compound	space group	case	theory	remark	highest phonon wavenumber at q = 0 (without LO–TO splitting) [1/cm]	measured
MgScSe2I	I-4m2	-	PBEsol	without LO-TO splitting	295	-
CdZnS2	P3m1	-0.75% uniaxial strain along [1-100]	PBE	without LO-TO splitting	310	-
A-lanthanum oxide	-	-	PBEsol	without LO-TO splitting	439	highest zone-centre phonon = 408 cm⁻¹ (single crystal, Raman spectroscopy)
Fe3Rh2Co3Ga2	P4mm	-	MACE-MPA-0 (machine-learned potential)	without LO-TO splitting	244	-
cesium tin(IV) iodide	No. 225	(001) in-plane biaxial strain of -3%, no out-of-plane cell relaxation	PBEsol	without LO-TO splitting	164	-
AlInO3	No. 194	fixed InGaO3 cell	PW91	without LO-TO splitting	689	-
calcium cyanamide	No. 166	+1% biaxial strain parallel to (0001)	PBEsol	without LO-TO splitting	2066	unstrained CaCN2 (R-3m): highest zone-centre phonon = 2031 cm⁻¹ (powder, IR absorption)
TaN	P63mc	-	r2SCAN	without LO-TO splitting	660	-